zirconium(IV) nitride (Zr3N4) (I4132, cubic) by r2SCAN meta-GGA → V/N 14 Å^3/atom [measured: Zr3N4 (I-43d): volume = 10.94 Å³/atom (diffraction)]
AuNZr2 (Cmcm, orthorhombic), (010) facet by r2SCAN meta-GGA → γ_surf 1.7 J/m^2
AgCu2KNa2P2 (P2/c, monoclinic) by r2SCAN meta-GGA → B0 37 GPa
Bi6Mg4NiRh6 (Im-3m, cubic), (111) facet, slab: large by RPBE → RPBE adsorption energy of S -1.75 eV
F6SrZn2 (P-31m, trigonal) by HSE06 hybrid DFT → calculated direct band gap 7.36 eV, calculated band gap with SOC 7.13 eV
Sr2InRuO6 (R-3) by r2SCAN meta-GGA → magnetic moment per atom 0.0 μB per atom
Ga6GdO36ScY16 (Cm, monoclinic), (31-1) facet by r2SCAN meta-GGA (remark: may be polar) → γ_surf 1.4 J/m^2
LaRuSi3 (I4mm, tetragonal) by DFT-LDA → elastic shear modulus 69 GPa, E 175 GPa
AgTiTe2 (P-3m1) by r2SCAN meta-GGA → V/N 25 Å^3/atom
AgTe2Zn (I-42d, tetragonal) by r2SCAN meta-GGA → V/N 30 Å^3/atom
PtRe (P63/mmc, hexagonal) by r2SCAN meta-GGA → V/N 15 Å^3/atom
Pb2Ir2O7 (Fd-3m) by r2SCAN meta-GGA → elastic shear modulus 105 GPa, E 263 GPa
MoRe2Al6 (C222) by r2SCAN meta-GGA → formation energy -0.3 eV per atom
K7Na (Fm-3m, cubic), (110) facet by r2SCAN meta-GGA → work function 2.3 eV
Cs2Rb2Ge4Nb2O15 (C2) by r2SCAN meta-GGA → magnetic moment per atom 0.0 μB per atom
GdLiMg2Mo6O16 (P3m1, trigonal) by r²SCAN+U → formation energy -2.3 eV per atom
Sr7LaMnNb15O48 (P1) by r2SCAN meta-GGA → V/N 13 Å^3/atom
Nb (Pm-3n) by r2SCAN meta-GGA → crystal density 8.34 g/cm^3, ΔE vs. competing phases 103 meV per atom, atomization energy per atom 6.33 eV per atom, Fermi-level density of states 1.29 per eV per atom [measured: Nb (Im-3m): density = 8.57 g/cm³ (at STP), cohesive energy = 7.5 eV per atom (298 K)]
Bi6C20In8Pb5SnTeTi8Zr28 (Cm, monoclinic) by GGA-PBEsol → formation energy -0.7 eV per atom
Ru3TeV2 (I4/mmm, tetragonal) by r2SCAN meta-GGA → formation energy -0.3 eV per atom
GeMg38O40 (Cmmm, orthorhombic) by HSE06 hybrid DFT → magnetic moment per atom 0.0 μB per atom
Al2AsBeInSSe3 (P1, triclinic) by r2SCAN meta-GGA → crystal density 4.12 g/cm^3, ΔE vs. competing phases 49 meV per atom, atomization energy per atom 3.84 eV per atom
AlFePd2 (I4/mmm, tetragonal) by r2SCAN meta-GGA → magnetic moment per atom 0.0 μB per atom
MoAs23Te12Se24 (Pm) by r²SCAN+rVV10 → V/N 26 Å^3/atom
Mn5GaSi (P4/nmm) by r2SCAN meta-GGA → elastic shear modulus 68 GPa, E 168 GPa
Cr3O5Rb (P21/m, monoclinic) by r2SCAN meta-GGA → crystal density 5.06 g/cm^3, ΔE vs. competing phases -25 meV per atom, atomization energy per atom 5.12 eV per atom
fluorite-type platinum dialuminide (Fm-3m, cubic) by r2SCAN meta-GGA → transport spin polarisation Pt (negative for minority spin) 0.00 %, minimum plasma frequency over all directions 8.19 eV, largest plasma energy ħω_p along any direction 8.19 eV, resistivity scaling figure of merit ρ0 × λ 8.2 10⁻¹⁶ Ω m², product of bulk resistivity and mean free path along the most favourable axis 8.2 10⁻¹⁶ Ω m², worst-axis ρλ product 8.2 10⁻¹⁶ Ω m²
CuRhSb2Zn2 (I-42d, tetragonal) by RPBE (remark: relaxed again to a volume 8% larger than its try's) → RPBE adsorption energy of H -0.08 eV
Bi14O24W (P1, triclinic) by HSE06 hybrid DFT → calculated band gap 3.8 eV
nickel metasilicate (NiSiO3) (R-3, rhombohedral) by r2SCAN meta-GGA → V/N 9 Å^3/atom
C2F33N2OP5 (R3m, rhombohedral) by r²SCAN+rVV10 → magnetic moment per atom 0.0 μB per atom
Cu2ZnAlSi3AsP8 (P-4) by r2SCAN meta-GGA → magnetic moment per atom 0.0 μB per atom